Calculated properties

r2SCAN run on Pd8Si (I4/mmm) finished: cell volume per atom = 14.5 Å3/atom
r2SCAN run on Fe4In4Th8As3PO20 (P4mm) finished: bulk modulus B = 136 GPa
r2SCAN+rVV10 run on BiInWSe5 (P3, #143) finished: cell volume per atom = 25.5 Å3/atom
r2SCAN run on Bi2O3 (bismuth oxide) (I213, #199) finished: cell volume per atom = 23.2 Å3/atom; vs expt.: Bi2O3 (P-421c): volume = 16.88 Å³/atom (diffraction)
r2SCAN run on (100) Y4SbO4I surface (C2/m, #12) finished: work function Φ = 2.46 eV
diffusion Monte Carlo on cohesion (with LDA's fixed nodes) run on alpha-aluminum arsenate finished: DMC cohesive energy = 5.25 eV atom⁻¹
r2SCAN run on Th3P2N2 (R-3m, #166) finished: bulk modulus B = 112 GPa
r2SCAN+U run on FeMoF6 (Pmn21, #31) finished: shear modulus G = 27 GPa, elastic modulus (E) = 62 GPa
r2SCAN+rVV10 run on Y2PtSe4 (P212121, #19) finished: E_f = -1.52 eV atom⁻¹
r2SCAN+rVV10 run on RuWO4N (Cc, #9) finished: E_f = -1.42 eV atom⁻¹
r2SCAN+rVV10 run on NiMnS2 (I-42d) finished: E_f = -0.72 eV atom⁻¹
r2SCAN+rVV10 run on Ni2Sb2Te5 (P-6m2, #187) finished: largest site-resolved magnetic moment = 0.91 μ_B, volume magnetization μ0M = 0.00 T, abs((N_↑ − N_↓)/(N_↑ + N_↓)) at EF = 0.00 %, E(lowest non-FM order) − E(FM) = -72 meV per magnetic atom